Simulation summary

monoclinic Sb<sub>4</sub>SeTe<sub>5</sub> [C2/m] by PET-OMat-S (machine-learned potential) (remark: doubtful: it relaxed to a cell whose proportions differ from the given one's by over 8%; without LO-TO splitting) → ω<sub>max</sub>(Γ) 177 1/cm
rhombohedral Co<sub>2</sub>Ni<sub>2</sub>Cu [R-3m] by EAM (force field) (remark: without LO-TO splitting) → ω<sub>max</sub>(Γ) 304 1/cm
rhombohedral C [R-3m] by LDA (remark: without LO-TO splitting) → ω<sub>max</sub>(Γ) 1624 1/cm; vs experiment: C (diamond, Fd-3m): highest zone-centre phonon 1332 cm⁻¹ (single crystal, T2g, Raman)
tetragonal Al<sub>5</sub>P<sub>3</sub>Sb<sub>2</sub> [I-4m2] by PET-OMat-S+D3(BJ) (machine-learned potential) (remark: without LO-TO splitting) → ω<sub>max</sub>(Γ) 430 1/cm
trigonal AgGaO<sub>2</sub> [P3m1] by PBE (remark: without LO-TO splitting) → ω<sub>max</sub>(Γ) 701 1/cm; vs experiment: AgGaO2 (3-layer polytype, R-3m): highest zone-centre phonon 674 cm⁻¹ (powder, Raman)
monoclinic WMoSe<sub>3</sub>Te [C2/m] by SevenNet-l3i5+D3(BJ) (machine-learned potential) (remark: without LO-TO splitting) → ω<sub>max</sub>(Γ) 320 1/cm
monoclinic Ti<sub>2</sub>Ni<sub>2</sub>GeSi [P2<sub>1</sub>/m] by MACE-MPA-0 (machine-learned potential) (remark: without LO-TO splitting) → ω<sub>max</sub>(Γ) 380 1/cm
monoclinic MgCd<sub>3</sub>S<sub>2</sub>Se<sub>2</sub> [Cm] by PET-MAD-S 1.6 (machine-learned potential) (remark: without LO-TO splitting) → ω<sub>max</sub>(Γ) 338 1/cm